ordered Sr₀.₅Ca₀.₅Cd (Amm2), same cell size and shape as SrCaAg₂ | BEEF-vdW | DOS within ~0.2 eV of EF 0.896 states/eV per atom | average Fermi velocity 3.997 10⁵ m/s
SnSTe (P6₃mc) | r2SCAN+rVV10 | DOS within ~0.2 eV of EF 0.201 states/eV per atom
TiNbMoCu (F-43m), -0.5% biaxial strain in the (001) plane | TM | DOS within ~0.2 eV of EF 0.998 states/eV per atom | average Fermi velocity 3.333 10⁵ m/s
MnFe₂Co (I4/mmm) | DFT (PBEsol) (remark: doubtful) | DOS within ~0.2 eV of EF 0.979 states/eV per atom | average Fermi velocity 2.573 10⁵ m/s | spin polarization near EF 4.82 % | VRH shear modulus G 137.9 GPa | isotropic Young's modulus in the Voigt–Reuss–Hill (VRH) scheme 331.3 GPa | elastic stiffness c11 291.6 GPa
HfTe (P-6m2) | DFT-LDA | DOS within ~0.2 eV of EF 0.123 states/eV per atom
Au₅SiP (P4/mmm) | rMS-RPBEl | DOS within ~0.2 eV of EF 0.289 states/eV per atom
SrMg₂AuGa (I4mm) | HSE06 hybrid DFT | DOS within ~0.2 eV of EF 0.547 states/eV per atom
MnFe₂Al₃ (P4/mmm), external pressure of 8 GPa | PBEsol+SOC | DOS within ~0.2 eV of EF 0.942 states/eV per atom | largest on-site spin moment 2.033 Bohr magnetons | maximum absolute site-resolved orbital moment m_orb 0.042 Bohr magnetons
ScGa (Cmcm) | DFT (PBEsol) (remark: doubtful: two programs disagree under PBEsol) | DOS within ~0.2 eV of EF 0.861 states/eV per atom | direction-averaged Drude plasma frequency 3.703 eV | ⟨ρλ⟩ (orientational average) 12.76 10⁻¹⁶ Ω m²
TiAu₅ (P-62m) | r2SCAN meta-GGA (remark: doubtful: the average over energy may be far from the value at the Fermi level itself, and can even change the other way) | DOS within ~0.2 eV of EF 0.645 states/eV per atom
laitakarite (Bi₄Se₂S), external pressure of 3 GPa | DFT-LDA | DOS within ~0.2 eV of EF 0.080 states/eV per atom
ZrTi2B2 (I4/mmm) | DFT (PBEsol) | DOS within ~0.2 eV of EF 0.813 states/eV per atom | VRH shear modulus G 96.52 GPa | isotropic Young's modulus in the Voigt–Reuss–Hill (VRH) scheme 244.6 GPa | elastic stiffness c11 270.1 GPa | elastic stiffness c12 124.5 GPa | elastic stiffness c13 101.4 GPa
SrAu₂ZnGa (I-4m2) | optB86b-vdW | DOS within ~0.2 eV of EF 0.467 states/eV per atom
ScTiAu2 (Pmma) | DFT-LDA | DOS within ~0.2 eV of EF 1.015 states/eV per atom | largest on-site spin moment 0.000 Bohr magnetons
W₂Pt₃ (I4/mmm), same cell size and shape as Cr₂Pt₃ | PBEsol+SOC | DOS within ~0.2 eV of EF 0.698 states/eV per atom
CuPdAg₄ (C2/m) | r2SCAN+SOC | DOS within ~0.2 eV of EF 0.288 states/eV per atom
ordered AlAs₀.₅Sb₀.₅ (R-3m) | DFT-LDA | DOS within ~0.2 eV of EF 0.374 states/eV per atom | average Fermi velocity 8.503 10⁵ m/s
Ta (Im-3m), +2.4% uniaxial strain along [111], other dimensions held | HSE06 hybrid DFT | DOS within ~0.2 eV of EF 1.107 states/eV per atom | average Fermi velocity 6.797 10⁵ m/s | strain energy per atom 9.425 meV per atom | uniaxial tensile stress (negative in compression) 7.142 GPa
NbTa₂C₂ (R-3m) | DFT-LDA | DOS within ~0.2 eV of EF 0.318 states/eV per atom
Hg₂PdCu₃ (P-3m1) | r2SCAN+SOC | DOS within ~0.2 eV of EF 0.311 states/eV per atom
Mg₂B (P-3m1) | PBEsol+D3 | DOS within ~0.2 eV of EF 0.295 states/eV per atom
SiSn (P3m1), -1.2% biaxial strain in the (10-10) plane | OFR2 | DOS within ~0.2 eV of EF 0.178 states/eV per atom
MoRu₂ (I4/mmm) | rev-vdW-DF2 | DOS within ~0.2 eV of EF 1.267 states/eV per atom | average Fermi velocity 4.381 10⁵ m/s
LuHCl (R-3m) | rVV10 | DOS within ~0.2 eV of EF 0.150 states/eV per atom
PbSn (R-3m), -3% axial strain in the [1-100] direction | HSE06 hybrid DFT | DOS within ~0.2 eV of EF 0.137 states/eV per atom | strain energy per atom 4.426 meV per atom | uniaxial tensile stress (negative in compression) -1.295 GPa
WTiS₂Se₂ (P3m1) | PBEsol+SOC | DOS within ~0.2 eV of EF 0.274 states/eV per atom
CaYRh₂ (P4/mmm) | HSE03+SOC (remark: doubtful) | DOS within ~0.2 eV of EF 0.364 states/eV per atom | average Fermi velocity 6.260 10⁵ m/s
PtLi₃ (Pmmm) | r2SCAN meta-GGA | DOS within ~0.2 eV of EF 0.298 states/eV per atom | average Fermi velocity 7.077 10⁵ m/s | direction-averaged Drude plasma frequency 5.460 eV | ⟨ρλ⟩ (orientational average) 13.01 10⁻¹⁶ Ω m²
HfZr2Ru3 (P4/mmm), -4.5% uniaxial strain along [001], other dimensions held | r2SCAN meta-GGA | DOS within ~0.2 eV of EF 0.272 states/eV per atom | strain energy per atom 44.81 meV per atom | uniaxial tensile stress (negative in compression) -19.06 GPa
SnSeTe (P-3m1), -3% biaxial strain in the (0001) plane | v2-sregTM | DOS within ~0.2 eV of EF 0.412 states/eV per atom
TaZn2Si (P4/mmm) | r2SCAN+D3(BJ)-ATM | DOS within ~0.2 eV of EF 0.442 states/eV per atom | average Fermi velocity 6.479 10⁵ m/s | direction-averaged Drude plasma frequency 6.994 eV | intraband plasma frequency ωp (E ∥ ab) 7.486 eV | unscreened plasma frequency along c 5.889 eV | ⟨ρλ⟩ (orientational average) 8.224 10⁻¹⁶ Ω m²
cubic perovskite SrFeO₃ | DFT-LDA | DOS within ~0.2 eV of EF 0.238 states/eV per atom | spin polarization near EF -32.73 % | largest on-site spin moment 2.646 Bohr magnetons; vs experiment: ordered moment 2.96 μB (cubic perovskite, single crystal, for Fe, 2 K, single-crystal neutron diffraction)